First-principles data

Q: What does LDA give for InMnAgTe₃ (No. 1)?
A: The largest atomic spin magnetic moment is 4.585 μB.

Task: estimate the optB88-vdW result for SnNb (No. 63).
Answer: density of states within about 0.4 eV of the Fermi energy 0.606 states/eV per atom

Q: What does PBEsol give for the (010) surface of Rb2Cu2ZrS4 (C2/m) (5.7 Å film)?
A: The IP is 3.05 eV.

Task: estimate the r²SCAN result for a mercury-for-silver substitution (Hg_{Ag}) in InCuAgPd₂ (No. 160) (1/7 substitution).
Answer: lattice parameter along the a axis 2.939 angstrom, length of lattice vector c 32.59 angstrom, mean distance between the dopant and its 12 nearest neighbours 2.884 angstrom and volume change per atom 0.698 %

Task: estimate the MS1 result for the neutral aluminum vacancy (V_{Al}) (site 3 of 6) in Al₆GaP₆As (No. 160) (relative to the pure elements, supercell of 42 atoms) (remark: doubtful: it includes the strain energy of another functional's geometry).
Answer: energy of formation 5.41 eV

Task: estimate the PBEsol result for Co2GaSn3 (Fmm2).
Answer: density of states within about 0.4 eV of the Fermi energy 0.694 states/eV per atom

Q: What does r²SCAN give for Heusler GaCo₂V?
A: The lattice parameter along the a axis is 5.718 angstrom.
Experiment gives it a = 5.779 Å.

Q: What does r²SCAN give for the MnZr₂Hf₃ (100) surface (No. 65) (4.9 Å slab)?
A: The specific surface energy is 1.67 J/m2.

Q: What does PBEsol give for the neutral tantalum vacancy (V_{Ta}) (15-fold site) in Rh₃Ta₄ (No. 191) (supercell size: 28 atoms)?
A: The density of states within about 0.4 eV of the Fermi energy is 0.730 states/eV per atom.

Task: estimate the HSE06 result for the Co₂RuGeSi₂ (110) surface (No. 99) (6.1 Å slab) (remark: doubtful).
Answer: work function Φ 4.67 eV

Q: What does EAM (force field) give for the (100) surface of TaWMo (Fmm2) (4.8 Å film)?
A: The specific surface energy is 2.62 J/m2.

Q: What does PET-OMAD-S (machine-learned potential) give for NbScGe (No. 129) (remark: doubtful: the cell is unstable against strain in DFT)?
A: The C11 is 104.1 GPa, the C12 is 131.9 GPa, the C13 is 72.41 GPa, the C33 is 208.9 GPa and the C44 is 57.01 GPa.

Task: estimate the HISS result for the Fe₂GdB₂ (100) surface (No. 139) (3.6 Å slab).
Answer: magnetic moment per atom 2.49 Bohr magnetons per atom

Task: estimate the rev-vdW-DF2 result for the PtSbSe (001) surface (No. 198) (6.3 Å slab).
Answer: work function Φ 4.80 eV

Task: estimate the r2SCAN+SOC result for Ga₃La₃Ge (No. 44).
Answer: density of states within about 0.4 eV of the Fermi energy 0.667 states/eV per atom

Q: What does HSE06 give for K₂SiAs₂ (No. 72)?
A: The calculated largest energy gap near the Fermi level is 1.707 eV and the calculated energy gap between occupied and unoccupied states is 1.707 eV.

Q: What does HSE03+SOC give for Sn₄Ag₉Au₃ (No. 156)?
A: The density of states within about 0.4 eV of the Fermi energy is 0.261 states/eV per atom.

Q: What does revPBE0 give for Ac3O4I (P4/mmm)?
A: The calculated largest energy gap near the Fermi level is 4.665 eV and the calculated energy gap between occupied and unoccupied states is 4.665 eV.

Q: What does PBEsol give for Cs5KS6 (Amm2)?
A: The E_f is -0.98 eV atom⁻¹.

Q: What does LAK give for Li substituting for Al in hcp Al (P63/mmc) (4.17% Li)?
A: The density of states within about 0.4 eV of the Fermi energy is 0.384 states/eV per atom.

Task: estimate the r²SCAN result for neutral tin on the gold site (Sn_{Au}) (site 3 of 3) in Sn₃Au₆Pd₇ (No. 123) (relative to the pure elements, supercell of 32 atoms).
Answer: energy of formation 0.15 eV

Q: What does HSE06 give for the PdRh₂La₂ (101) surface (No. 127) (3.4 Å slab)?
A: The work function Φ is 2.57 eV.

Q: What does vdW-DF-C09 give for the (10-10) surface of MnPdS2 (R-3m) (3.6 Å film)?
A: The work function Φ is 5.15 eV.

Q: What does LDA give for the AlNiRuNb (110) surface (No. 216) (4.3 Å slab) (remark: doubtful: it includes the strain energy of another functional's geometry)?
A: The specific surface energy is 2.24 J/m2.